ordered Ga₀.₈Al₀.₂P₀.₂As₀.₈ (Cm), (010) surface plane, film thickness 6.0 Å by HSE06@PBE → ionization energy 5.54 eV
ordered WSe₁.₅S₀.₅ (Cm), free-standing 2D crystal, 2-layer by HSE06 hybrid DFT → theoretical smallest direct gap 1.862 eV
BiAsSb₂S₂Te₄ (Cm) by SevenNet-l3i5+D3(BJ) (machine-learned potential) → shear modulus (Hill average) 12.38 GPa, Young's modulus (Hill average) 32.22 GPa, highest zone-centre vibration of the computed cell 282.9 cm⁻¹, energy of mixing from BiSbSTe2 and AsSbSTe2 in the C2/m structure 3.704 meV/atom, Poisson's ratio (Hill average) 0.301
MnBi2Se2Te2 (R-3m), sheet, 2 layers by r2SCAN+rVV10 → theoretical band gap 1.12 eV
BiSbSeTe2 (R3m), sheet, 3 layers by PBEsol+D3(BJ) (remark: doubtful) → ionization energy 4.85 eV
Li₂Mg (Cmcm), Cd replacing Mg, 1/12 substitution by DFT (PBE) → substitution energy -0.57 eV
FeB-type LaSi, (010) surface plane, film thickness 6.0 Å by WC → theoretical band gap 0.00 eV; vs observed: bulk LaSi (Pnma): band gap 0 eV (metallic, no gap)
Al2GaNP2 (P3m1), (11-20) surface, 7.3 Å film by PET-OMAD-S (machine-learned potential) → surface energy 0.66 J/m2
W₂MoSi₆ (C222), (001) surface plane, film thickness 6.6 Å by r2SCAN meta-GGA → surface energy 2.18 J/m2
LiFeSSe (P3m1) by DFT-LDA → volume 17.1 Å³/atom
PbCdBr₄ (P2/m), free-standing 2D crystal, 2-layer by DFT-LDA → electron affinity 4.41 eV
ordered Li₂Si₀.₅Ge₀.₅O₃ (Cm) by DFT (PBE) → theoretical band gap 4.02 eV
Hf₃Ru₃As₂P (P3), Pb replacing As (next to 3 Hf and 6 Ru), 1/6 substitution by DFT (PBE) (remark: doubtful: it includes the strain energy of another functional's geometry) → substitution energy 2.68 eV
C (R3̄m), free-standing 2D crystal, 2-layer by DFT-LDA → work function 4.49 eV; vs observed: C (graphene): work function 4.5 eV (monolayer, neutral graphene)
TiO₂-II, (100) surface plane, film thickness 9.1 Å by DFT (PBEsol) → theoretical band gap 2.44 eV; vs observed: TiO2 (Pbcn): optical gap 3.18 eV (nanostructure, roughly, taken as an indirect gap, at an unstated temperature, by EELS and diffuse reflectance, on a nanocrystalline powder)
PbSe (Cmcm), free-standing 2D crystal, 4-layer by DFT-LDA → ionization energy 4.71 eV
AlGa (P4/mmm) by DFT (PBEsol) → density of states within about 0.4 eV of the Fermi level 0.379 states/eV per atom
GeSi₅ (Imm2), (010) surface plane, 5.8 Å thick hydrogen-passivated film by r2SCAN meta-GGA → electron affinity 3.16 eV
AlBN₂ (Pm), C replacing N (4-fold site), 1/16 substitution by MS2 → net spin moment of the cell 1 μB, largest spin moment on one atom 0.317 μB
Al₃Ga₃As₄P₂ (Cm) by DFT (PBE) (remark: doubtful: it includes the strain energy of another functional's geometry) → energy of mixing from AlGaAs2 and AlGaP2 in the Cm structure 12.79 meV/atom
ordered Zr₀.₂₅Ti₀.₇₅O₂ (Cm), neutral interstitial H atom, 36-atom simulation cell, with respect to the elemental phases by SevenNet-0 (machine-learned potential) → defect formation energy -0.12 eV
Zn₈La₄C₄AsP₃ (I4mm) by DFT (PBE) → volume 18.8 Å³/atom
TaNb2N3 (Amm2), (010) surface, 8.9 Å film by r2SCAN meta-GGA → surface energy 3.29 J/m2
ordered W₀.₅Mo₀.₅SSe (Cm), free-standing 2D crystal, 2-layer by r2SCAN+D3(BJ) → mean distance to the nearest neighbour 2.445 Å, height between the outermost atoms 9.775 Å, mean spacing of the layers 6.415 Å